Compound & Symmetry & Case & experimental value & Functional & Remark & Result \\
\hline
wolframite-type gallium tantalate & - & La atom occupying a Ta lattice site (La_{Ta}), 1 out of 8 & - & r2SCAN meta-GGA & - & net spin magnetisation per cell 2 μ_B; maximum site-projected spin moment 0.398 μ_B \\
Cu2SiS3 & Imm2 & - & Cu2SiS3 (phase not stated): band gap = 2.56 eV & HISS & - & calculated band gap Eg 1.67 eV \\
SrLaScSnO6 & R3 & - & - & r2SCAN meta-GGA & doubtful & electron band mass 1.43 m₀ \\
ordered Sc0.5Ga0.25Al0.25N & Pm, No. 6 & Cd atom occupying a Ga lattice site (Cd_{Ga}), 1 out of 4 & - & SCAN+rVV10 & - & calculated largest gap near EF 2.290 eV; calculated HOMO-LUMO gap 0.508 eV \\
Ag3AsO4 & P-1 & - & Ag3AsO4 (P-43n): optical gap = 1.55 eV (from a Tauc plot for direct transitions, at an unstated temperature, by diffuse reflectance, on a powder) & r²SCANh & - & calculated largest gap near EF 1.101 eV; calculated HOMO-LUMO gap 1.101 eV \\
TiPdPb & F-43m, No. 216 & neutral Ti on the Pd site (Ti_{Pd}), 24-atom supercell, referenced to the pure elements & - & PET-OMat-S+D3(BJ) (machine-learned potential) & - & ΔEf 2.91 eV \\
Ti3W2Zn & P4/mmm, No. 123 & (110) facet, 6.7 Å slab & - & r2SCAN meta-GGA & - & γ_surf 2.40 J m-2 \\
minium (red lead) & - & As atom occupying an O lattice site (As_{O}) (site 2 of 2), 1 out of 16 & - & r2SCAN meta-GGA & - & ΔE_sub 3.99 eV \\
Zr3Ge & P1, No. 1 & neutral Zr monovacancy (V_{Zr}) (4-fold site), 32-atom supercell & - & DFT (PBEsol) & - & electronic density of states near the Fermi level (within about 0.4 eV) 1.014 states/eV per atom \\
Sn2Ge2SSe7 & P1 & - & - & rVV10 & - & electronic density of states near the Fermi level (within about 0.4 eV) 0.375 states/eV per atom \\
ordered LaP0.2Sb0.8 & I4/mmm, No. 139 & - & - & r2SCAN meta-GGA & - & electronic density of states near the Fermi level (within about 0.2 eV) 0.070 states/eV per atom \\
Sr3In3SnGe2H3 & R3, No. 146 & - & - & HSE06 hybrid DFT & - & calculated band gap Eg 0.92 eV \\